Calculated properties

[PET-MAD-S 1.6+D3(BJ) (machine-learned potential)] GeSiC2 [R3m], P = 2 GPa: atomic volume = 11.8 Å3/atom
[HSE06@PBE] AlGa6N7 [C2/m]: computed E_gap = 1.82 eV
[rVV10] Cd3Cu2MgO6 [P4mm]: electronic density of states near the Fermi level (within about 0.4 eV) = 0.311 states/eV per atom
[DFT-PBEsol] LaKO2 [P63/mmc], at 1 GPa: change in cell volume = -1.394 %
[DFT-PBEsol] Cu6Sb3As [R-3m]: atomic volume = 19.6 Å3/atom
[PBE+D3(BJ)] Sr2KAsI2 [P-6m2]: atomic volume = 37.2 Å3/atom
[DFT-PBE] TiAl2BaO6 [P4/mmm]: atomic volume = 10.6 Å3/atom
[SevenNet-0+D3(BJ) (machine-learned potential)] AlGaO3 [Cm], -3% equibiaxial strain in (001): atomic volume = 9.7 Å3/atom
[PET-MAD-S 1.6 (machine-learned potential)] B8N7P [Cm], [100] axis strained uniaxially by -1.6%: total energy per atom referenced to zero strain = 4.272 meV/atom, uniaxial stress σ (positive in tension) = -13.27 GPa
[DFT-PBEsol] Pb6SeTe5 [P2/m]: computed smallest direct gap = 0.431 eV
[DFT-PBE] GaInSbAs [R3m]: theoretical density = 5.263 g/cc, mean NN distance = 2.654 Å, lattice parameter along the a axis = 4.384 Å, cell parameter along the c axis = 21.68 Å, mean Sb-site bond distance (CN = 4) = 2.759 Å
[r2SCAN+D3(BJ)] TiZr2HfSe8 [P2/m], +0.5% equibiaxial strain in (100): total energy per atom referenced to zero strain = 0.479 meV/atom, mean biaxial stress (tension positive) = 0.706 GPa
[DFT-HSE06] MnTiLa2S6 [Fm-3m]: computed E_gap = 0.00 eV
[PW91] B1 HfN: electronic density of states near the Fermi level (within about 0.2 eV) = 0.311 states/eV per atom, mean magnitude of the group velocity on the Fermi surface = 10.69 10⁵ m/s
[DFT-PBEsol] In3GaSbBi3 [Pmm2], -1% uniaxial strain along [100]: total energy per atom referenced to zero strain = 0.371 meV/atom, uniaxial stress σ (positive in tension) = -0.375 GPa
[PBE+D3(BJ)] AlB2N3 [Amm2], at 3 GPa: computed smallest direct gap = 2.390 eV
[DFT (LDA)] SnSi5C6 [C2], P = 5 GPa: computed E_gap = 1.35 eV
[DFT-PBEsol] ScY2Ba4SbSe10 [Cm]: computed E_gap = 0.89 eV
[PBE+SOC] cubic SnTe, +1% equibiaxial strain in (110): atomic volume = 33.8 Å3/atom; vs lab value: unstrained SnTe (Fm-3m): volume = 31.45 Å³/atom (diffraction)
[MACE-MPA-0 (machine-learned potential)] ilmenite-type ZnSiO3, [1-100] axis strained uniaxially by +0.75%: atomic volume = 9.4 Å3/atom; vs lab value: unstrained ZnSiO3 (C2/c): volume = 11.05 Å³/atom (diffraction)
[DFT-r2SCAN] Al3PAsSb [P3m1]: Voigt–Reuss–Hill shear modulus = 41.57 GPa, Young's modulus E in the Hill approximation = 104.3 GPa, single-crystal elastic constant C11 = 132.7 GPa, single-crystal elastic constant C12 = 42.04 GPa, single-crystal elastic constant C13 = 35.68 GPa
[DFT-r2SCAN] InH2F [P4/mmm], [001] axis strained uniaxially by -0.75%: electronic density of states near the Fermi level (within about 0.2 eV) = 0.056 states/eV per atom, total energy per atom referenced to zero strain = 0.749 meV/atom, uniaxial stress σ (positive in tension) = -1.845 GPa
[LDA (VWN)] MoTaSe4, sheet, +2% in-plane uniaxial strain perpendicular to the shortest lattice vector, other dimensions fixed: electronic density of states near the Fermi level (within about 0.2 eV) = 0.567 states/eV per atom
[GLLB-SC] Al4InBN6 [P3m1]: mh* (harmonic average over directions) = 0.847 m_0
[PET-OMat-S (machine-learned potential)] ZnMgLi2H6 [Fm-3m]: lowest Γ-point phonon frequency excluding acoustic modes (imaginary reported as negative) = -609.4 cm-1
[DFT (LDA)] NbGe2Sb [P3m1]: computed E_gap = 0.00 eV
[PBE+D3(BJ)] ReTiS2Se2 [P3m1]: theoretical density = 6.667 g/cc, mean NN distance = 2.446 Å, lattice parameter along the a axis = 3.321 Å, cell parameter along the c axis = 23.79 Å, mean Ti-site bond distance (CN = 6) = 2.480 Å
[PBE+U] CrAgLi2F6 [P21/c]: total magnetic moment per atom = 0.30 μB/atom
[DFT-PBE] TiZrH4 [C2/m], -2% equibiaxial strain in (001): lattice parameter along the a axis = 5.402 Å, lattice constant b = 3.311 Å, cell parameter along the c axis = 5.706 Å, theoretical density = 4.840 g/cc, mean NN distance = 1.949 Å, shortest bond length from Zr to its first coordination sphere = 2.032 Å
[RPBE] RuCo [Pm-3m]: total magnetic moment per atom = 1.00 μB/atom
[DFT (LDA)] Sn4S6SeTe [P3m1]: computed E_gap = 0.00 eV
[DFT-PBE] NbKO2S [P4mm]: atomic volume = 19.0 Å3/atom